First-principles data

[DFT-PBEsol] TaSi4C5 in Cm: mean atomic volume = 10.9 A^3/atom
[DFT (LDA)] BaIrRhP2 in I-4m2: mean atomic volume = 19.0 A^3/atom
[DFT (LDA)] delafossite YCuO2 in R-3m, +2% uniaxial strain along [11-20]: mean atomic volume = 14.8 A^3/atom
[DFT-r2SCAN] CoNi2Ga in P4/mmm: mean atomic volume = 11.3 A^3/atom
[OFR2] IrCuAl4 in P4/mcc: mean atomic volume = 15.4 A^3/atom
[rVV10] ThSe2Cl2 in C2/m, -1.5% (001) biaxial strain: mean atomic volume = 29.1 A^3/atom
[DFT-PBEsol] Na2PdF6 in P-3m1: mean atomic volume = 12.5 A^3/atom
[DFT-HSE06] Ba2N2H in C2/c: mean atomic volume = 20.8 A^3/atom
[DFT-HSE06] Nb3CoAl3Ga2 in P-62m: mean atomic volume = 15.4 A^3/atom
[PET-OMAD-S+D3(BJ) (machine-learned potential)] Be2SSe in P-4m2: mean atomic volume = 15.0 A^3/atom
[SevenNet-0 (machine-learned potential)] SrAg2Ga in R-3m, -1.6% uniaxial strain along [1-100]: mean atomic volume = 24.9 A^3/atom
[DFT-r2SCAN] TaW2Mo in C2/m: mean atomic volume = 16.2 A^3/atom
[HISS+SOC] AlNO4 in P2_1: mean atomic volume = 11.1 A^3/atom
[HSEsol] VSi2 in Cmcm: mean atomic volume = 12.5 A^3/atom [lab value: VSi2 (P6422): volume 12.82 Å³/atom (diffraction)]
[DFT-PBEsol] Cs2TlInBr4 in P2/m: mean atomic volume = 40.3 A^3/atom
[DFT-PBEsol] Hf2GeN4 in I-42d: mean atomic volume = 12.6 A^3/atom